Computed values

## Rb2Pd3Se4 (space group Fddd)
DFT-PBEsol results
V/N: 26 Å3/atom

## copper (Cu) (space group Im-3m)
EAM (force field) results
V/N: 12 Å3/atom
measured: Cu (Fm-3m): volume = 11.60 Å³/atom (diffraction)

## WMoTe<sub>4</sub> (space group P-6m2)
rev-vdW-DF2 results
V/N: 26 Å3/atom

## Sr<sub>2</sub>InVO<sub>6</sub> (space group Fm-3m)
DFT (LDA) results
V/N: 12 Å3/atom

## CdIn2SnO6 (space group P-6m2)
SevenNet-l3i5 (machine-learned potential) results
V/N: 14 Å3/atom

## VMoSe<sub>3</sub>S (space group P3m1), pressurized to 2 GPa
PBE+D3(BJ) results
V/N: 18 Å3/atom

## IrCo<sub>5</sub> (space group C2/m), under uniaxial strain of +1.5% in the [100] direction
SevenNet-0 (machine-learned potential) results
V/N: 12 Å3/atom

## Al4SbAs3 (space group P-43m), +0.75% biaxial strain in the (001) plane
GFN1-xTB (tight binding) results
V/N: 23 Å3/atom